First-principles data

Task: estimate the DFT (LDA) result for Hf2GeSiO8 (I-4).
Answer: electron effective mass 1.20 m_0

Task: estimate the SevenNet-0 (machine-learned potential) result for intermetallic Co3Pt2Cu3Al8 (Pmm2).
Answer: cell volume per atom 13.1 Å3/atom

Q: What does HSE06+D3(BJ) give for SrPbSiGeO6 (Pmmm)?
A: The computed lowest direct bandgap is 2.808 eV.

Q: What does GFN1-xTB (tight binding) give for Si2CGe (P3m1) (under 12 GPa pressure)?
A: The cell volume per atom is 15.3 Å3/atom.

In experiments on RuSi (P213), the band gap is 0.31 eV (activated resistivity).
Q: What does DFT-PBE give for FeSi-type RuSi (P213)?
A: The computed lowest direct bandgap is 0.312 eV.

Task: estimate the DFT (r2SCAN) result for Mg3CoSi2O8 (Pmc2_1).
Answer: maximum local spin moment 2.718 Bohr magnetons

Task: estimate the DFT-PBEsol result for thortveitite-type Cd2V2O7 ((001) biaxial strain, ε = -3.6%) (remark: doubtful).
Answer: electron effective mass 1.16 m_0

Q: What does DFT (LDA) give for GeSb2S4 (R3m) ((0001) biaxial strain, ε = -1.6%)?
A: The energy difference ΔE with respect to the unstrained lattice is 4.122 meV atom⁻¹ and the mean in-plane stress (negative in compression) is -1.932 GPa.

Q: What does PET-OMat-S+D3(BJ) (machine-learned potential) give for yttrium scandium indium nitride (Y2Sc2InN5) (R3m) (+1.5% (0001) biaxial strain, out-of-plane dimension fixed)?
A: The energy difference ΔE with respect to the unstrained lattice is 7.766 meV atom⁻¹ and the mean in-plane stress (negative in compression) is 6.259 GPa.

Task: estimate the PET-OMat-S (machine-learned potential) result for intermetallic Fe7CoMnNi5 (P4mm).
Answer: second-order elastic constant C44 119.6 GPa, Poisson's ratio (Voigt–Reuss–Hill average) 0.260, longitudinal acoustic velocity (polycrystalline average) 5.414 km s⁻¹, polycrystalline shear wave velocity 3.084 km s⁻¹ and θ_D^el 456.9 K

Task: estimate the optB88-vdW result for magnesium cadmium zinc telluride (MgCd2Zn2Te5) (C2/m).
Answer: average DOS within approximately ±0.2 eV of the Fermi level 0.425 states/eV per atom

In the lab, Ni (Fm-3m) shows an ordered moment of 0.6 μB (for Ni, reduced to saturation at 0 K).
Q: What does WC give for hcp Ni (P6_3/mmc)?
A: The average DOS within approximately ±0.2 eV of the Fermi level is 2.057 states/eV per atom, the mean magnitude of the group velocity on the Fermi surface is 2.099 10⁵ m/s, the spin polarisation in the vicinity of the Fermi level is -83.29 % and the maximum local spin moment is 0.680 Bohr magnetons.

Task: estimate the PET-OMat-S (machine-learned potential) result for HfWN2 (P-6m2) (+2.25% shear strain between [0001] and [11-20]).
Answer: energy difference ΔE with respect to the unstrained lattice 2.482 meV atom⁻¹ and τ 3.341 GPa

Q: What does DFT-PBEsol give for zinc tin oxide (ZnSnO3) (C2/m) (+1% [010] uniaxial strain)?
A: The unit cell dimension a is 12.80 angstrom, the cell parameter along the b axis is 3.273 angstrom, the lattice parameter c is 6.058 angstrom, the calculated density is 6.262 g/cm^3, the mean nearest-neighbor separation is 1.962 angstrom and the shortest O–X distance (X in the first shell) is 1.918 angstrom.

Q: What does HSE06@PBE give for GaAl5Sb6 (Cm)?
A: The computed band gap is 1.43 eV.

Q: What does DFT-PBEsol give for luzonite-type Ga3InP4 (P-43m)?
A: The electron effective mass is 0.12 m_0.